DFT results

compound, space group, functional, result, observed
Ba5Al4Bi5, No. 104, r²SCAN+rVV10, average volume per atom 34.5 Å^3/atom, -
LuPd2Si, No. 62, DFT-r2SCAN, intensity reflection coefficient at 450 nm 48 %; intensity reflection coefficient at 550 nm 52 %; intensity reflection coefficient at 633 nm 52 %; intensity reflection coefficient at 650 nm 51 %, -
Sc8Hf, No. 139, DFT-r2SCAN, average QTAIM atomic volume of Sc 21.0 Å^3; average QTAIM atomic volume of Hf 54.4 Å^3, -
Ba3Sr4In4, Immm, DFT-r2SCAN, unscreened plasma frequency 1.35 eV; square root of the mean-square Fermi velocity 1.98 ×10⁵ m/s; ρλ 59.7 ×10⁻¹⁶ Ω m²; smallest principal plasma frequency 0.94 eV; largest principal value of ωp 1.56 eV; product of resistivity and electron mean free path along the most favourable axis 45.0 ×10⁻¹⁶ Ω m², -
BaMnGa3, No. 221, DFT-r2SCAN, number of electrons in occupied 4p states per Ga atom 2.2; band center ε_4p − EF of occupied Ga states -2.12 eV, -
SrY2Se4, Cmcm, r²SCAN+rVV10, second-order elastic constant C44 24.7 GPa; second-order elastic constant C55 25.5 GPa; second-order elastic constant C66 43.8 GPa, -
Ca2Au3Zn4Ga, No. 115, DFT-r2SCAN, average volume per atom 19.6 Å^3/atom, -
La2CCl, No. 166, DFT-r2SCAN, density of states at the Fermi level 0.41 per eV per atom, -
C6H17Cl2N3O5Pt, P-1, r²SCAN+rVV10 shifted to the HSE06 gap, long-wavelength refractive index 1.73; optical dielectric constant 3.00; refractive index at 589 nm 1.77; birefringence in the long-wavelength limit 0.097; birefringence value (Δn) at λ = 589 nm 0.108; Abbe number Vd 30, -
Zr2NiOsBi2, No. 122, DFT-r2SCAN, energy above hull (E_hull) 31 meV/atom; cohesive energy 5.21 eV/atom; mass density 11 g cm⁻³; SOC-corrected formation energy -0.371 eV/atom, -
C15H15MnN5O4, No. 2, r²SCAN+rVV10, magnetization M 0.00 μ_B/atom, -
Ba6Co25S27, P-1, DFT-HSE06, calculated band-gap energy 0.95 eV, -
Au7Al3, No. 186, DFT-r2SCAN, σ_abs/V for a small spherical nanoparticle in water at λ = 400–700 nm 15 μm²/μm³; σ_abs/V for a small spherical nanoparticle in water at λ = 700–1350 nm 3.5 μm²/μm³, -
Li2HfI6, No. 148, r²SCAN+rVV10, NN Hf–I separation 2.85 Å; NN Li–I separation 2.96 Å, -
C16H23N3O6, No. 1, r²SCAN+rVV10, average volume per atom 8.4 Å^3/atom, "volume = 8.83 Å³/atom (120 K, diffraction)"
CsPdHBr6, No. 2, r²SCAN + SOC, VB spin splitting 0.00 meV; valence-band spin-splitting coefficient α 0.00 eV Å; conduction-band spin splitting 0.00 meV; spin-splitting strength α in the conduction band 0.00 eV Å, -